Simulation summary

Cu2HgGeS3Te (Cm, #8) by r2SCAN-L => heat of formation -0.3 eV atom⁻¹
Cs2RbRhCl6 (Fm-3m) by r²SCAN (remark: without LO-TO splitting) => highest Γ-point phonon frequency 323 cm-1
SnAgGe (F-43m) by LDA => heat of formation 0.1 eV atom⁻¹
thallium(III) selenide (Tl2Se3) (C2/c, #15) by PET-MAD-S 1.6 (machine-learned potential) => volume per atom 29 Å3/atom
CsRbCdCa2O4 (Cm, #8) by r²SCAN => lowest zone-centre optic mode frequency (negative when imaginary) -67.03 cm-1, average ε_∞ 3.499, long-wavelength index of refraction (isotropic average) 1.871
Y3LiAl3Ge2 (P-62m) by HSE03 => computed band-gap energy 0.0 eV
MgGa2SnN4 (Pmm2) by PET-MAD-S 1.6 (machine-learned potential) => isotropic shear modulus μ (Hill approximation) 82.44 GPa, polycrystalline Young's modulus (Hill) 209.0 GPa, Poisson's ratio (Voigt–Reuss–Hill average) 0.268, polycrystalline longitudinal elastic wave velocity v_l 6.853 km/s, polycrystalline transverse sound velocity 3.860 km/s, Θ_D (elastic) 548.0 K
CsRbSrSe2O8 (R3m, #160) by r²SCAN => volume per atom 17 Å3/atom
fcc silver by r2SCAN+rVV10 => volume per atom 17 Å3/atom; vs lab value: volume 17.06 Å³/atom (diffraction)
BaSeSO6 (R3, #146), under biaxial strain of +0.8% in the (0001) plane by r2SCAN+D3(BJ) => volume per atom 23 Å3/atom
BaGaAlSe4 (P4/nbm, #125), under biaxial strain of -0.75% in the (001) plane by HSE06 => lowest zone-centre optic mode frequency (negative when imaginary) 35.23 cm-1
Pb3GeO8 (R-3) by MVS => computed direct gap E_g,dir 0.373 eV
Cu4Zn2Sn2Se7S (P1, #1), 3 GPa by PET-MAD-S 1.6 (machine-learned potential) (remark: without LO-TO splitting) => highest Γ-point phonon frequency 313 cm-1
TiPt4Al (Cmmm, #65), under biaxial strain of +1% in the (001) plane by r²SCAN => lowest zone-centre optic mode frequency (negative when imaginary) 56.04 cm-1
ordered Hg0.5Cd0.5Te (Cm, #8) by HSE06 => volume per atom 35 Å3/atom
In2Ga2AlSb5 (R3m, #160) by PBEsol (remark: without LO-TO splitting) => highest Γ-point phonon frequency 311 cm-1